Formula & Symmetry & System & Theory & Remark & Result & observed \\
\hline
cubic perovskite CsCdBr3 & Pm-3m & - & r2SCAN+rVV10 & - & cell volume per atom 33.2 Å³ per atom & volume 30.28 Å³/atom (diffraction) \\
Mn2SnS4 & Cmmm & - & Boltzmann equation in r2SCAN & without scattering by spins & lattice thermal conductivity anisotropy ratio κ$_{max}$/κ$_{min}$ at room temperature (BTE, r2SCAN) 1.76; smallest principal value of the lattice thermal conductivity tensor at room temperature from the Boltzmann transport equation with r²SCAN 2.16 W/m-K; mean phonon thermal conductivity at room temperature calculated with the r2SCAN functional 2.7 W/m-K & - \\
NF3 & P-3 & (10-10) surface & r2SCAN+rVV10 & - & specific surface energy 0.07 J m⁻² & - \\
Y$_{2}$Os$_{3}$Cu & No. 166 & - & Meep, on r2SCAN & - & contrast for dense lines and spaces on the mask 93.9 %; mask-induced best-focus difference between two pitches 8.3 nm & - \\
LuCuZnAs$_{2}$ & No. 10 & - & r²SCAN & - & E$_{f}$ -0.74 eV/atom & - \\
Ti$_{4}$N$_{3}$ & No. 166 & - & anisotropic Eliashberg theory in r2SCAN & - & anisotropic Eliashberg T$_{c}$ (r2SCAN, with any spin-orbit correction) 3.1 K & - \\
Ni3Au6O14 & P1 & - & r2SCAN+U & - & E$_{f}$ -0.35 eV/atom & - \\
ZnAlON & I212121 & (102) surface & r²SCAN & - & specific surface energy 1.88 J m⁻² & - \\
K$_{3}$SrTe & No. 129 & - & r²SCAN & - & theoretical density 1.79 g/cm3; energy relative to competing phases 59 meV atom⁻¹; cohesive energy per atom 2.08 eV/atom; N(E$_{F}$) 0.49 per eV per atom & - \\
Zr$_{2}$CuGa$_{3}$ & No. 8 & (010)-oriented surface & r²SCAN & - & work function φ 4.39 eV & - \\
Ga$_{6}$ON$_{5}$ & No. 156 & (0001)-oriented surface & r²SCAN & may be polar & specific surface energy 0.29 J m⁻² & - \\
ZnZr$_{4}$N$_{6}$ & No. 12 & (11$\bar{1}$)-oriented surface & GGA-PBEsol & - & specific surface energy 1.26 J m⁻² & - \\
GeSiH$_{3}$ & No. 12 & (60$\bar{1}$)-oriented surface & r2SCAN+rVV10 & - & specific surface energy 0.12 J m⁻² & - \\
Te$_{2}$Se & No. 18 & - & HSE & - & theoretical energy gap 1.71 eV & - \\
TaReB & No. 46 & (100)-oriented surface & r²SCAN & - & specific surface energy 2.88 J m⁻² & - \\
Ba$_{4}$Nb$_{2}$O$_{9}$ & No. 150 & - & r²SCAN & - & E$_{f}$ -3.17 eV/atom & - \\
Ba2Zr7O16 & R-3 & - & r²SCAN & - & lattice contribution to the thermal conductivity at room temperature, maximized over direction (Boltzmann equation, r2SCAN functional) 5.93 W/m-K & - \\
RbB18N18(N3) & Pm & - & HSE & - & theoretical band gap in the presence of spin-orbit coupling 4.71 eV & - \\
CuTa2O6 & P21/c & - & r2SCAN+U & - & cell volume per atom 11.4 Å³ per atom & - \\
SrAgP & No. 194 & - & r2SCAN+rVV10 & - & modulus of rigidity (G) 42 GPa; modulus of elasticity in tension 103 GPa & - \\
Ba2Hf7O16 & R-3 & - & Boltzmann equation in r2SCAN & - & off-diagonal share of the lattice thermal conductivity at room temperature from r2SCAN Boltzmann transport 13.99 %; lattice thermal conductivity anisotropy ratio κ$_{max}$/κ$_{min}$ at room temperature (BTE, r2SCAN) 1.56; smallest principal value of the lattice thermal conductivity tensor at room temperature from the Boltzmann transport equation with r²SCAN 3.93 W/m-K; ⟨Γ/ω⟩ (phonon BTE, r2SCAN, 300 K) 2.67 %; mean phonon thermal conductivity at room temperature calculated with the r2SCAN functional 4.67 W/m-K & - \\
Ra$_{4}$Pt$_{5}$Cd & No. 12 & - & GGA-PBEsol & - & theoretical density 12.48 g/cm3; N(E$_{F}$) 0.29 per eV per atom & - \\
GdFe3O6 & Pnma & - & r²SCAN & - & theoretical density 6.34 g/cm3; energy relative to competing phases 71 meV atom⁻¹; cohesive energy per atom 5.67 eV/atom & - \\
Hf$_{2}$IrCuSn$_{2}$ & No. 115 & - & r²SCAN & - & modulus of rigidity (G) 74 GPa; modulus of elasticity in tension 187 GPa & - \\